Simulation summary

CoRuSi in P-62m, hexagonal by PET-OMat-S (machine-learned potential) => compression modulus 214 GPa
ordered Ga₀.₈Al₀.₂Sb(11-20) slab in R3m, rhombohedral, 4.4 Å film by DFT-PBE => mean nearest-neighbour (NN) spacing 2.646 angstrom, film thickness (nucleus to nucleus) 2.807 angstrom, min. internuclear distance 2.642 angstrom
AlMgO₄Sc(11-20) slab in R3m, rhombohedral, 6.5 Å film by DFT-PBE => γ_surf 1.1 J m-2
CHfNZr in R3m, rhombohedral, neutral zirconium-on-hafnium antisite, under +2% of biaxial strain in the (0001) plane, 28-atom cell by DFT-PBE => mean radial shift ⟨Δr⟩ of the defect's first neighbours (negative if inward) 0.023 angstrom, maximum displacement of a host atom from its unrelaxed position 0.031 angstrom
spinel Hf₃N₄, neutral vacancy on the hafnium sublattice (6-fold site), 28-atom cell by DFT-PBEsol (remark: doubtful: the moment doesn't fit the electron count, so bands are partly filled on this k-mesh) => calculated largest eigenvalue gap in the neighborhood of the Fermi level 1.141 eV, calculated highest occupied to lowest unoccupied eigenvalue gap 0.000 eV; vs observed: undoped Hf3N4 (cubic (c-Hf3N4), I-43d): band gap = 1.8 eV
CoFe(11-20) slab in P-6m2, hexagonal, 6.1 Å film by DFT (LDA) (remark: doubtful: it includes the strain energy of another functional's geometry) => γ_surf 4.0 J m-2
TiWO4 in I-4m2 by r2SCAN+SOC => average DOS within approximately ±0.2 eV of the Fermi level 0.303 states/eV per atom
ordered Hf₀.₇₅Zr₀.₂₅Se₂, two-dimensional structure by DFT-r2SCAN => electron affinity (EA) 5.0 eV
O₈ScTa₂Y in P2, monoclinic by DFT-PBEsol => G_VRH 49.74 GPa, VRH-averaged elastic modulus E 132.7 GPa, isotropic Poisson ratio (VRH) 0.334, longitudinal wave velocity of the polycrystalline aggregate 5.279 km/s, transverse wave speed cT in a polycrystalline solid 2.638 km/s, θD from elastic constants 384.0 K
ω-Ti(11-20) slab, 4.6 Å film by DFT-r2SCAN => average DOS within approximately ±0.2 eV of the Fermi level 2.285 states/eV per atom
MgAgAs-type AuScSn, neutral tin-on-scandium antisite, 24-atom cell by DFT-PBEsol => mean radial shift ⟨Δr⟩ of the defect's first neighbours (negative if inward) 0.041 angstrom, maximum displacement of a host atom from its unrelaxed position 0.041 angstrom
ordered In₀.₅Ga₀.₅Sb(010) slab in Cm, monoclinic, 11.4 Å film by PET-OMat-S (machine-learned potential) => γ_surf 0.2 J m-2
Ca₅GeO₂SnSr in Amm2, orthorhombic by DFT-PBEsol (remark: doubtful) => G_VRH 48.36 GPa, VRH-averaged elastic modulus E 113.8 GPa, isotropic Poisson ratio (VRH) 0.177, longitudinal wave velocity of the polycrystalline aggregate 5.631 km/s, transverse wave speed cT in a polycrystalline solid 3.527 km/s, θD from elastic constants 413.7 K
InAlP2 in I-4m2, Fe substituting for Al, 1 in 8 by DFT-PBE (remark: doubtful: the moment doesn't fit the electron count, so bands are partly filled on this k-mesh) => total magnetic moment per cell 4.539 μ_B, maximum site-projected spin moment 3.175 μ_B
rock-salt NbC in Fm-3m by DFT-PBE => average DOS within approximately ±0.4 eV of the Fermi level 0.355 states/eV per atom
rutile HfO₂(001) slab in P4₂/mnm, tetragonal, 9.6 Å film by DFT-HSE06 => IP 7.2 eV
InN, slab model of the (10-10) surface, about 12 Å thick, with Al for the outermost In by DFT-PBE => calculated smallest direct gap 0.495 eV
NbWS2Se2, sheet by DFT-PBEsol => average DOS within approximately ±0.4 eV of the Fermi level 0.479 states/eV per atom
C15 Pt₂Sr, neutral hydrogen interstitial, 24-atom cell by TPSS => average DOS within approximately ±0.4 eV of the Fermi level 0.544 states/eV per atom
AsP in C2, monoclinic, two-dimensional structure, 3 layers by PBE+rVV10L => IP 4.4 eV
In4P2AsSb in Cm, (010) surface, 6.6 Å film by DFT-PBE => electron affinity (EA) 4.4 eV
Si-III(001) slab, 13.3 Å film, hydrogen-capped by DFT (LDA) => IP 4.2 eV
BP in P-6m2, hexagonal, two-dimensional structure, 1 layer by DFT-r2SCAN => IP 5.3 eV
ordered Ge₀.₅Si₀.₅O₂(010) slab in Cmmm, orthorhombic, 9.2 Å film by DFT-PBE => electron affinity (EA) 6.0 eV
AlGa₄InN₆ in Cmm2, orthorhombic by DFT-PBEsol => CBM effective mass 0.12 m0
Pb₄SnTe₅(11-20) slab in R-3m, rhombohedral, 9.1 Å film by PET-OMat-S (machine-learned potential) => γ_surf 0.2 J m-2
cubic perovskite F₃KMg by PET-OMat-S (machine-learned potential) => average volume per atom 13 Å³ per atom; vs observed: volume = 12.67 Å³/atom (diffraction)
beta-HgS in F-43m, cubic, neutral vacancy on the mercury sublattice, 32-atom cell by DFT (LDA) => total magnetic moment per cell 0.002 μ_B, maximum site-projected spin moment 0.000 μ_B
ClFHNa(11-20) slab in R3m, rhombohedral, 8.1 Å film by PBE0@PBE => IP 8.7 eV
CdHgS2, (11-20) film, about 8 Å thick ({110} on the underlying cubic axes) by LAK => calculated smallest direct gap 1.581 eV
ordered In₀.₅Ga₀.₅Se in P6₃mc, hexagonal by r2SCAN+D3(BJ) => CBM effective mass 0.12 m0
wurtzite SeZn(10-10) slab, 7.0 Å film by DFT-PBEsol (remark: doubtful: it includes the strain energy of another functional's geometry) => γ_surf 0.4 J m-2; vs observed: SeZn (F-43m): surface energy = 0.6 J/m² ((110) face, fracture energy, fracture experiments)